Computed values

Compound & Symmetry & Case & Theory & Remark & Result & observed \\
\hline
GaMnHf & I4mm, No. 107 & - & r²SCAN & doubtful: so small a gap may close between the k-points & calculated band gap 0.02 eV & - \\
AlSc$_2$N$_3$ & C2/m, No. 12 & - & GGA-PBEsol & - & shear modulus (Hill average) 163.3 GPa; Young's modulus (Hill average) 392.4 GPa; Poisson's ratio (Hill average) 0.201; longitudinal speed of sound in a polycrystal 10.10 km/s; transverse speed of sound in a polycrystal 6.176 km/s & - \\
AlRu$_3$Mo$_2$ & P4/mmm, No. 123 & - & HSE & - & calculated band gap 0.00 eV & - \\
In$_2$GaNaI$_6$ & R-3, No. 148 & - & r²SCAN & - & density 4.543 g/cm³; mean distance to the nearest neighbour 2.976 Å; lattice constant a 8.505 Å; lattice constant c 18.97 Å; mean distance from the I site to its first shell of neighbours 2.811 Å & - \\
Ta$_4$Sr$_2$Pb$_3$Ba$_3$O$_{18}$ & P-6, No. 174 & - & r2SCAN+rVV10 & - & hole mass (harmonic mean over directions) 5.143 m_e; energy of mixing from Ba3SrTa2O9 and Pb3SrTa2O9 in the P63/m structure 5.673 meV/atom & - \\
ilmenite SnZnO$_3$ & - & (0001) plane strained biaxially by -1.5% & DD-r2SCANH & - & calculated band gap 4.57 eV & unstrained SnZnO3 (R-3): band gap = 3.7 eV (powder, optical absorption) \\
Sr$_2$Se$_3$ & I4$_1$md, No. 109 & - & SOGGA & - & lowest optical phonon at the zone centre (negative if imaginary) 22.83 cm⁻¹ & - \\
Nb4MoSi & Cmmm & - & PET-OMat-S (machine-learned potential) & - & shear modulus (Hill average) 53.65 GPa; Young's modulus (Hill average) 146.7 GPa; highest zone-centre vibration of the computed cell 295.6 cm⁻¹; energy of mixing from Nb5Si and Mo5Si in the Cmmm structure 7.238 meV/atom; Poisson's ratio (Hill average) 0.367; longitudinal speed of sound in a polycrystal 5.627 km/s & - \\
GaKS$_3$ & Cmc2$_1$, No. 36 & - & r²SCAN & - & calculated smallest direct gap 1.253 eV & - \\
InAl3P3Sb & Pmm2 & - & GGA-PBEsol & - & calculated band gap 0.85 eV & - \\
Mg$_2$SrAs$_2$O$_8$ & R-3, No. 148 & - & MACE-MPA-0 (machine-learned potential) & - & volume 12.6 Å³/atom & - \\
Al$_3$Nb & R-3m, No. 166 & - & PET-OMAD-S (machine-learned potential) & - & bulk modulus 112 GPa & - \\
MgPd3Ag2 & P-3m1 & - & PET-OMat-S (machine-learned potential) & without LO-TO splitting & highest zone-center phonon 238 cm-1 & - \\
HgAg$_2$GeTe$_4$ & I-42m, No. 121 & - & GGA-PBEsol & - & lowest optical phonon at the zone centre (negative if imaginary) 23.16 cm⁻¹ & - \\
DyMn2GeSi & I4mm & - & SevenNet-0 (machine-learned potential) & - & formation energy -0.59 eV/atom & - \\
Mg$_2$YSbO$_6$ & R3, No. 146 & - & r²SCAN & - & calculated band gap 4.24 eV & - \\
BeRbAs & P-6m2, No. 187 & - & GGA-PBEsol & doubtful & hole mass (harmonic mean over directions) 0.372 m_e & - \\
Mg6ZnSn & Amm2 & - & GGA-PBEsol & doubtful: it relaxed to a cell whose proportions differ from the given one's by over 8% & resistivity at 300 K 15.1 μΩ cm & - \\
AlGaNP & Pmn2$_1$, No. 31 & - & PBEsol+D4 & - & formation energy -0.48 eV/atom & - \\
WNb$_4$ & I4/m, No. 87 & (001) plane strained biaxially by +1.5% & PBEsol+SOC & - & density of states within about 0.2 eV of the Fermi level 1.127 states/eV per atom & - \\
Cu$_2$Au$_3$ & C2/m, No. 12 & - & GGA-PBEsol & - & volume 14.9 Å³/atom & - \\
In$_2$ScYN$_4$ & P4/mmm, No. 123 & - & HSE & - & calculated band gap 0.95 eV & - \\
isoferroplatinum (Pt$_3$Fe) & - & uniaxially strained by +3% along [110] & TPSS & not the ground state & density of states within about 0.2 eV of the Fermi level 1.022 states/eV per atom; mean Fermi velocity 3.364 10⁵ m/s; spin polarisation near the Fermi level -35.50 %; largest spin moment on one atom 3.281 μB & unstrained Pt3Fe (Cu3Au type, Pm-3m): ordered moment = 3.3 μB (for Fe, 0 K, saturation moment) \\
FeTa$_3$ & P4/mmm, No. 123 & - & GGA-PBEsol & without LO-TO splitting & highest zone-center phonon 238 cm-1 & - \\